First-principles data

Crystal, Space group, Case, expt., Functional, Remark, Result
CuAlTe2, I-42d, -, band gap = 2.06 eV, revTPSS, -, calculated band-gap energy 1.25 eV
Cs2 N1 O6 P1, Pm, +2% (100) biaxial strain, -, PET-MAD-S 1.6 (machine-learned potential), doubtful: it relaxed to a cell whose proportions differ from the given one's by over 8%, mean atomic volume 21.8 A^3/atom